{"compound": "ZnWSe4", "space_group": "No. 15", "system": "at 3 GPa", "method": "rVV10", "volume per atom [Å³ per atom]": 24}
{"compound": "Cu2ZnSiSe4", "space_group": "I-42m", "method": "PBEsol", "volume per atom [Å³ per atom]": 21}
{"compound": "RbCs4AuP2", "space_group": "R-3m", "method": "HSE03", "volume per atom [Å³ per atom]": 38}
{"compound": "Cd2HgZnSe2S2", "space_group": "Pmm2", "method": "Stillinger-Weber (force field)", "volume per atom [Å³ per atom]": 25}
{"compound": "hexagonal-diamond Ge", "space_group": "No. 194", "method": "rSCAN", "volume per atom [Å³ per atom]": 23, "experimental value": "Ge (Fd-3m): volume = 22.64 Å³/atom (298 K, diffraction)"}
{"compound": "Cu2SnTe3", "space_group": "Imm2", "system": "+2% biaxial strain in the (010) plane", "method": "HSE12s", "volume per atom [Å³ per atom]": 30}
{"compound": "Mg2SnO4", "space_group": "No. 36", "system": "at 5 GPa", "method": "r²SCAN+D3(BJ)", "volume per atom [Å³ per atom]": 10}
{"compound": "VW2CN2", "space_group": "No. 5", "system": "at 5 GPa", "method": "PET-OMAD-S (machine-learned potential)", "volume per atom [Å³ per atom]": 9}